CoNiCu2 (space group P3m1), (0001) plane strained biaxially by -0.8% by PBEsol => average DOS within approximately ±0.2 eV of the Fermi level 0.658 states/eV per atom, spin polarization around the Fermi energy -34.55 %, highest spin magnetic moment among all atomic sites 1.647 Bohr magnetons, energy difference ΔE with respect to the unstrained lattice 2.199 meV per atom, mean biaxial stress (tension positive) -3.457 GPa
Pb3Zn3STe5 (space group P3m1) by r²SCAN => computed E_gap 0.96 eV
ordered BaZr0.5Ti0.5O3 (space group P4mm), -1% [100] uniaxial strain by LDA => energy difference ΔE with respect to the unstrained lattice 1.137 meV per atom, uniaxial stress σ (positive in tension) -2.743 GPa
PbSi2N4 (space group I-42d) by PBE (remark: doubtful) => εs 17.1
GeSi5C6 (space group P3m1) by PBE (remark: doubtful: it includes the strain energy of another functional's geometry) => heat of formation -0.11 eV/atom
Pb2SSe, sheet, +2% uniaxial strain in its plane, at right angles to a shortest lattice vector, other dimensions held by PBE (remark: without LO-TO splitting) => highest-frequency Γ mode without LO–TO splitting 239 cm⁻¹
TiMoS4 (space group P-6m2), (0001) plane strained biaxially by -1.5% by r2SCAN+D3(BJ) (remark: doubtful) => average DOS within approximately ±0.2 eV of the Fermi level 0.127 states/eV per atom
SrAl4 (space group I4/mmm), +1.5% [001] uniaxial strain by PBE => average volume per atom 22.5 Å³/atom
GaAl2P3 (space group Cm) by LDA+SOC => computed minimum direct band gap 1.568 eV
LaTaO4 (space group P-4m2), at 2.5 GPa by SevenNet-l3i5 (machine-learned potential) (remark: doubtful) => average volume per atom 12.0 Å³/atom [measured: LaTaO4 (Cmc21) at ambient pressure: volume = 13.72 Å³/atom (diffraction)]
Ga2SeTe2, 2D form by r²SCAN => average DOS within approximately ±0.2 eV of the Fermi level 0.332 states/eV per atom
KTlBr2 (space group P-3m1) by PBEsol => mh* (harmonic average over directions) 1.033 m_0, isotropic shear modulus μ (Hill approximation) 7.02 GPa, polycrystalline Young's modulus (Hill) 18.65 GPa, elastic stiffness c11 22.67 GPa, elastic stiffness c12 14.77 GPa
FeRhPtAl (space group Pmmm), under 4.5 GPa by PBEsol => average volume per atom 13.2 Å³/atom
CaTaO3 (space group Pm-3m) by PBEsol => lowest Γ-point phonon frequency excluding acoustic modes (imaginary reported as negative) -83.79 cm⁻¹
ordered MoS0.5Se0.5Te (space group P3m1), (0001) plane strained biaxially by -1% by PBE0 (remark: doubtful) => computed minimum direct band gap 1.281 eV
GeSb2Te4 (space group I-4m2) by r²SCAN => average volume per atom 31.8 Å³/atom